Computed values

According to DFT (r2SCAN), HfNTe (space group P2/c) has a theoretical Eg of 0.00 eV. According to DFT (r2SCAN), In₃Ir (space group I4̄) has a theoretical Eg of 0.00 eV. Experiment gives In3Ir (P42/mnm) a band gap of 0 eV (metallic, no gap). At the r2SCAN+rVV10 level, MgB₇ (space group Cmmm) shows a theoretical Eg of 0.17 eV. When MgB7 (Imma) is measured, the band gap is 1.9 eV (single crystal, UV-vis spectroscopy). At the r2SCAN+U level, Na2Ni3O7 (space group P-1) shows a theoretical Eg of 1.27 eV. According to DD-r2SCANH with spin-orbit coupling, ZrO2 (space group P42/nmc) has a theoretical Eg of 6.39 eV. In experiments on ZrO2 (P42/nmc), the band gap is 5.8 eV (tetragonal). According to hybrid DFT (HSE06), RbCu2NbSe2S2 (space group P-4) has a theoretical Eg of 2.61 eV. At the hybrid DFT (HSE06) level, AlScO₃ (space group P6₃/mmc) shows a theoretical Eg of 5.97 eV. At the HSE06+D3 level, Ge₂As₂S₆ClF (space group Cm) shows a theoretical Eg of 2.92 eV.